{"formula": "SiS2", "sg": "#14", "xc": "r2SCAN+D3(BJ)", "unit-cell parameter a [Å]": 6.192, "b-axis lattice constant [Å]": 7.800, "c lattice constant [Å]": 5.840, "β (conventional cell) [deg]": 103.9}
{"formula": "stannite-type Cu2CdSnSe4", "xc": "r2SCAN meta-GGA", "unit-cell parameter a [Å]": 5.856, "c lattice constant [Å]": 11.47, "experiment": "a = 5.834 Å (tetragonal)"}
{"formula": "ferroelectric LiNbO3", "sg": "#161", "case": "substitutional Ru impurity at the Li site (Ru_Li), 12.5% Ru", "xc": "r2SCAN meta-GGA", "unit-cell parameter a [Å]": 5.099, "c lattice constant [Å]": 14.07, "⟨dNN⟩ (dopant site, 6-fold coordination) [Å]": 2.103, "ΔV_atom/V_atom [%]": 0.010}
{"formula": "alpha-SrSiO3", "xc": "r2SCAN meta-GGA", "unit-cell parameter a [Å]": 12.35, "b-axis lattice constant [Å]": 7.152, "c lattice constant [Å]": 10.89, "β (conventional cell) [deg]": 111.6, "experiment": "a = 12.305, b = 7.129, c = 10.861 Å (single crystal, single-crystal diffraction, on the paper's own axes)"}